Calculated properties

DFT-r2SCAN gives LiV2Cl6 [Pnn2] a largest atomic moment of 2.18 μB, a magnetisation of 0.31 T, a size of the spin polarisation at Fermi level of 100 % and a lead of parallel spins over the best other order of 8 meV per magnetic atom.
DFT-PBE gives Eu2TeS [R-3m] a largest atomic moment of 6.77 μB, a magnetisation of 1.37 T, a size of the spin polarisation at Fermi level of 88 % and a lead of parallel spins over the best other order of 8 meV per magnetic atom.
r²SCAN+U gives Ag5Mn4O10 [P1] a largest atomic moment of 3.34 μB, a magnetisation of 0.67 T and a lead of parallel spins over the best other order of 5 meV per magnetic atom.
DFT-PBE gives Cr5Pt4Ge [P4/m] a largest atomic moment of 2.77 μB, a magnetisation of 0.00 T and a size of the spin polarisation at Fermi level of 0.0 %.
DFT-r2SCAN gives inverse spinel Co2SnO4 [Imma] a largest atomic moment of 2.52 μB, a magnetisation of 0.00 T and a lead of parallel spins over the best other order of -33 meV per magnetic atom. In experiments on Co2SnO4 (alloy, Fd-3m), the ordered moment is 2.18 μB (for Co, 1.6 K, neutron powder diffraction).
DFT-PBE predicts that K5Mn6Sb6 [Cmm2] has a largest atomic moment of 3.79 μB, a magnetisation of 0.00 T, a size of the spin polarisation at Fermi level of 0.0 % and a lead of parallel spins over the best other order of -301 meV per magnetic atom.
DFT-PBE predicts that U4Ga7Al6 [Im-3m] has a largest atomic moment of 2.17 μB, a magnetisation of 0.00 T, a size of the spin polarisation at Fermi level of 0.0 % and a lead of parallel spins over the best other order of -112.8 meV per magnetic atom.
r²SCAN+U predicts that CoFeF6 [P2/c] has a largest atomic moment of 4.07 μB, a magnetisation of 0.00 T and a lead of parallel spins over the best other order of -155 meV per magnetic atom.
DFT-r2SCAN predicts that Sr2ScOsO6 [Cmc21] has a largest atomic moment of 1.18 μB, a magnetisation of 0.00 T and a lead of parallel spins over the best other order of -196 meV per magnetic atom. When Sr2ScOsO6 (P21/c) is measured, the ordered moment is 1.6 μB (powder, for Os, neutron diffraction).
DFT-r2SCAN predicts that YbScAs2 [R-3m] has a largest atomic moment of 0.54 μB, a magnetisation of 0.00 T, a size of the spin polarisation at Fermi level of 0.0 % and a lead of parallel spins over the best other order of -4 meV per magnetic atom.
r²SCAN+U predicts that Fe2F7 [I4/mmm] has a largest atomic moment of 4.09 μB, a magnetisation of 0.00 T and a lead of parallel spins over the best other order of -157 meV per magnetic atom.
r²SCAN+rVV10 predicts that MnRuCl6 [C2/c] has a largest atomic moment of 4.03 μB, a magnetisation of 0.19 T and a lead of parallel spins over the best other order of 2 meV per magnetic atom.
DFT-r2SCAN gives Lu2Sc7Cl11 [Amm2] a largest atomic moment of 0.28 μB, a magnetisation of 0.01 T, a size of the spin polarisation at Fermi level of 19 % and a lead of parallel spins over the best other order of 0.0 meV per magnetic atom.
DFT-r2SCAN predicts that LaEuHf3N5 [R3m] (remark: the magnetic order is undecided) has a largest atomic moment of 6.54 μB, a magnetisation of 0.59 T, a size of the spin polarisation at Fermi level of 27 % and a lead of parallel spins over the best other order of 3 meV per magnetic atom.
DFT-r2SCAN gives La3Pd3GaP2 [P63/mmc] a largest atomic moment of 0.07 μB, a magnetisation of 0.03 T, a size of the spin polarisation at Fermi level of 33 % and a lead of parallel spins over the best other order of 5 meV per magnetic atom.
DFT-r2SCAN gives Rb3Cr2H9 [R3m] a largest atomic moment of 2.05 μB, a magnetisation of 0.00 T and a lead of parallel spins over the best other order of -167 meV per magnetic atom.
r²SCAN+rVV10 predicts that Ti4NiBe [Cmmm] has a largest atomic moment of 0.52 μB, a magnetisation of 0.00 T, a size of the spin polarisation at Fermi level of 0.0 % and a lead of parallel spins over the best other order of -24 meV per magnetic atom.
r²SCAN+rVV10 predicts that NaLa6FeI12 [R-3] has a largest atomic moment of 1.45 μB, a magnetisation of 0.00 T and a lead of parallel spins over the best other order of -17 meV per magnetic atom.
r²SCAN+U predicts that Bi4CuCoO8 [P4cc] has a largest atomic moment of 2.50 μB, a magnetisation of 0.11 T and a lead of parallel spins over the best other order of -10 meV per magnetic atom.
r²SCAN+U gives strontium chromite [P1] a largest atomic moment of 1.64 μB, a magnetisation of 0.00 T and a lead of parallel spins over the best other order of -11 meV per magnetic atom. In the lab, SrCrO3 (tetragonal perovskite, P4/mmm) shows an ordered moment of 0.8 μB (for Cr, minority tetragonal phase).
DFT-PBE gives hcp nickel [P63/mmc] a largest atomic moment of 0.67 μB, a magnetisation of 0.68 T, a size of the spin polarisation at Fermi level of 85 % and a lead of parallel spins over the best other order of 38 meV per magnetic atom. In experiments on Ni (Fm-3m), the ordered moment is 0.62 μB (for Ni, neutron scattering) and the saturation magnetisation is 0.616 T.
DFT-r2SCAN gives CuCrSnSe4 [Imma] a largest atomic moment of 2.93 μB, a magnetisation of 0.00 T and a lead of parallel spins over the best other order of -16 meV per magnetic atom.
DFT-r2SCAN gives NaOsO3 [P-1] a largest atomic moment of 0.83 μB, a magnetisation of 0.00 T and a lead of parallel spins over the best other order of -162 meV per magnetic atom. As measured, NaOsO3 (perovskite, Pnma) has an ordered moment of 1 μB (for Os).
DFT-r2SCAN predicts that GdPd2Si [Pnma] has a largest atomic moment of 7.08 μB, a magnetisation of 1.18 T, a size of the spin polarisation at Fermi level of 23 % and a lead of parallel spins over the best other order of 5 meV per magnetic atom.